Computed values

According to GW (G0W0@PBE), α-CsCl has a calculated min. direct gap of 7.662 eV. In experiments on it, the band gap is 8.3 eV. At the LDA level, Al₃InN₄ [Pm3̄m] (-2% uniaxial strain along [110]) shows a calculated min. direct gap of 3.321 eV. At the rVV10 level, Sn₄S₂TeSe [Pm] shows a calculated min. direct gap of 0.800 eV. According to PBE+D3(BJ), Ga₄TeSe₂S [P3m1] (-1.5% biaxial strain in the (0001) plane) has a calculated min. direct gap of 0.591 eV. At the r²SCAN level, rutile GeO2 [P42/mnm] (+0.5% biaxial strain in the (001) plane) shows a calculated min. direct gap of 2.291 eV. Experiment gives unstrained GeO2 (rutile, P42/mnm) a band gap of 4.68 eV (10 K, optical absorption). According to PBEsol, CdZnTe₂ [P3m1] has a calculated min. direct gap of 0.711 eV. According to r²SCAN, Mg₄ZnCdO₆ [Pm] (-1% biaxial strain in the (001) plane) has a calculated min. direct gap of 3.249 eV. According to HSE06@PBE, SnSiO₄ [P4̄2₁m] has a calculated min. direct gap of 3.584 eV. At the HSE06@PBE level, a two-dimensional structure of WTe₂ shows a calculated min. direct gap of 1.737 eV. According to WC, Sr₃Hf₂ZrO₉ [P4/mmm] has a calculated min. direct gap of 3.716 eV. At the PBEsol level, WSSe [P3m1] shows a calculated min. direct gap of 0.942 eV. When WSSe (alloy, P63/mmc) is measured, the optical gap is 1.77 eV (1 layer, micro-photoluminescence peak). According to GW (G0W0@PBE), CuPt-ordered InGaP₂ [R3m] (+1.5% biaxial strain in the (0001) plane) has a calculated min. direct gap of 1.038 eV. In the lab, unstrained Ga0.5In0.5P (CuPt-ordered, R3m) shows a band gap of 1.85 eV (298 K, ordered alloy, smallest gap observed). At the HSE06@PBE level, a two-dimensional structure of MoTe₂ (+1.6% uniaxial strain in its plane, at right angles to a shortest lattice vector) shows a calculated min. direct gap of 1.683 eV. At the revPBE level, ZrSiO₄ [Cmmm] (at 6 GPa) shows a calculated min. direct gap of 1.495 eV. According to PBEsol, GeSi₃ [R3m] (at 4 GPa) has a calculated min. direct gap of 1.208 eV. According to HSEsol, CuAlTi₂O₆ [R3] (+2.4% biaxial strain in the (0001) plane, other dimensions held) has a calculated min. direct gap of 2.268 eV. At the HSE06@PBE level, Sr₂ZrSnO₆ [I4/m] (-0.8% uniaxial strain along [001]) shows a calculated min. direct gap of 6.096 eV. According to HSE06@PBE, ZrSiC2 [P3m1] has a calculated min. direct gap of 1.041 eV. At the r²SCAN level, CdZn4Se5 [R3m] shows a calculated min. direct gap of 1.449 eV. In the lab, Cd0.2Zn0.8Se (alloy, zincblende, F-43m) shows a band gap of 2.37 eV (film, 300 K, spectroscopic ellipsometry). At the GW (G0W0@PBE) level, AlB₂P₂Sb [P3m1] shows a calculated min. direct gap of 1.140 eV. According to GW (G0W0@PBE), RbCl [Pm-3m] (+2% biaxial strain in the (111) plane) has a calculated min. direct gap of 7.530 eV. In the lab, unstrained RbCl (rock salt, Fm-3m) shows a band gap of 8.5 eV (mostly low-temperature values). At the WC level, InB3N4 [Imm2] (remark: doubtful: the gap is so narrow that the bands may be crossed or inverted) shows a calculated min. direct gap of 0.582 eV. According to PBE0, ScGaAl₂N₄ [P4̄2m] (+1.5% shear strain between [001] and [100]) has a calculated min. direct gap of 5.424 eV. At the HSE06@PBE level, a two-dimensional structure of HfZrSe₄ (+3% biaxial strain in its plane) shows a calculated min. direct gap of 1.776 eV.